Task: estimate the HSE06 result for Mg2PbHg2Te5 [R3m].
Answer: calculated smallest direct gap 0.790 eV

Task: estimate the HISS result for tetragonal B2FeIrLa [No. 119].
Answer: volume 14.8 Å³ per atom

Q: What does PBEsol give for D022 NbPd3 [I4/mmm] (at 8 GPa)?
A: The density of states within about 0.2 eV of the Fermi level is 0.449 states/eV per atom and the mean Fermi velocity is 4.703 10⁵ m/s.

Task: estimate the PET-MAD-S 1.6 (machine-learned potential) result for cubic F6HgRb2Zn [No. 225] (remark: without LO-TO splitting).
Answer: top optical phonon 496 cm⁻¹

Q: What does PBEsol give for La2MgN3 [Immm]?
A: The density of states within about 0.2 eV of the Fermi level is 0.868 states/eV per atom.

Q: What does MACE-MPA-0 (machine-learned potential) give for trigonal In7Sn2 [No. 162]?
A: The bulk modulus is 32 GPa.

Q: What does PBEsol give for tetragonal Al5Ni4Ru [No. 123] (ε_[001] = +0.75%, uniaxial)?
A: The volume is 12.1 Å³ per atom.

Q: What does HSE06 give for monoclinic Br2CdI4InRb [No. 5] (+1.5% (001) biaxial strain)?
A: The calculated smallest direct gap is 3.026 eV, the energy relative to the unstrained cell is 1.519 meV/atom and the mean in-plane stress, positive in tension is 0.395 GPa.

Task: estimate the SevenNet-l3i5 (machine-learned potential) result for tetragonal ScSiSm [No. 139].
Answer: volume 23.8 Å³ per atom
In experiments on ScSiSm (I4/mmm), the volume is 23.48 Å³/atom (diffraction).

Task: estimate the vdW-DF result for monoclinic Al7Cu6Ni [No. 10] (remark: doubtful: it includes the strain energy of another functional's geometry).
Answer: energy of formation -0.19 eV per atom

Q: What does PBEsol give for monoclinic Cu2HgPbS3Se [No. 9]?
A: The energy of formation is -0.22 eV per atom.

Task: estimate the MACE-MPA-0 (machine-learned potential) result for tetragonal As2BaMgOSr2 [No. 107].
Answer: volume 27.2 Å³ per atom

Q: What does r2SCAN give for tetragonal Au2Nb3 [No. 139] (-1% (001) biaxial strain)?
A: The strain normal to the (001) plane is 1.024 %.

Task: estimate the HSE06 result for orthorhombic CdCoF5 [No. 71] ([010], [001] shear strain component = +1.2%).
Answer: mean distance to the nearest neighbour 1.933 Å, shortest distance from Co to its first shell of neighbours 1.833 Å and longest distance from Co to its first shell of neighbours 1.959 Å

Q: What does PBEsol give for MnFePtNi [Pmmm]?
A: The volume is 12.3 Å³ per atom.

Q: What does r2SCAN give for tetragonal O3PbSr [No. 140]?
A: The calculated band gap is 0.40 eV.
In experiments on O3PbSr (Pnma), the band gap is 1.76 eV (optical).